Simulation summary

LAK run on B2 VRu (Pm-3m) finished: volume = 13.8 Å³ per atom [experiment: volume = 13.50 Å³/atom (diffraction)]
rMS-RPBEl run on Ti3Fe2Zn (P4/mmm, No. 123), at a pressure of 2.5 GPa finished: volume = 13.4 Å³ per atom
hybrid DFT (HSE06) run on Cu3BS4 (I-42m, No. 121) finished: volume = 15.9 Å³ per atom
SevenNet-l3i5 (machine-learned potential) run on MgPbHg2S4 (Cm, No. 8) finished: volume = 28.1 Å³ per atom
DFT (r2SCAN) run on IrNiCuAl3 (P4mm) finished: volume = 12.7 Å³ per atom
DFT (PBEsol) run on Nb3V2 (Fmmm, No. 69) finished: volume = 15.7 Å³ per atom
DFT (PBEsol) run on TiPdIn (Cmcm, No. 63) finished: volume = 16.9 Å³ per atom
MACE-MPA-0 (machine-learned potential) run on TiCr3 (Immm, No. 71) finished: volume = 12.8 Å³ per atom
DFT (PBEsol) run on Fe5SiAs (P4/mmm, No. 123), under biaxial strain of -3% in the (001) plane finished: volume = 11.9 Å³ per atom
DFT (r2SCAN) run on Na2LiInBr6 (R3) finished: volume = 29.7 Å³ per atom
PET-OMAD-S (machine-learned potential) run on Ba2ScHfO6 (Fm-3m, No. 225) finished: volume = 14.3 Å³ per atom
r²SCANh run on CdSnZn2Te4 (I-4), +1.5% uniaxial strain along [001] finished: volume = 34.1 Å³ per atom
DFT (r2SCAN) run on Ti2Pd3Ag (P4mm) finished: volume = 15.6 Å³ per atom
DFT (r2SCAN) run on In3Al2Sb2As3 (R3m) finished: volume = 28.8 Å³ per atom
DFT (r2SCAN) run on Ge9C (R3m, No. 160), [0001] axis strained uniaxially by +0.8% finished: volume = 20.8 Å³ per atom
PET-OMat-S (machine-learned potential) run on CuAu7Ag2 (C2, No. 5) finished: volume = 17.3 Å³ per atom
AM05 run on ordered In0.25Ga0.25Al0.5N (C2/m, No. 12), at a pressure of 2.5 GPa finished: volume = 9.6 Å³ per atom
rSCAN run on zinc-blende BeS (F-43m) finished: volume = 14.3 Å³ per atom
PET-MAD-S 1.6 (machine-learned potential) run on ordered Mo0.5W1.5Nb (P4/mmm, No. 123) finished: volume = 16.6 Å³ per atom
PET-OMat-S+D3(BJ) (machine-learned potential) run on InBr2I (P-1, No. 2), at a pressure of 2 GPa finished: volume = 31.9 Å³ per atom
PET-OMat-S (machine-learned potential) run on ordered In0.25Ga0.75P (Pm, No. 6), at a pressure of 6 GPa finished: volume = 20.7 Å³ per atom
vdW-DF-cx run on stannite Cu2CdSnSe4 finished: volume = 24.7 Å³ per atom [experiment: volume = 24.26 Å³/atom (diffraction)]
DFT (PBEsol) run on MgMoN2 (P6_3/mmc, No. 194), under biaxial strain of +4.5% in the (10-10) plane finished: volume = 10.2 Å³ per atom [experiment: unstrained MgMoN2 (P63/mmc): volume = 9.68 Å³/atom (298 K, diffraction)]
hybrid DFT (HSE06) run on MgZrIrIn (F-43m, No. 216) finished: volume = 17.8 Å³ per atom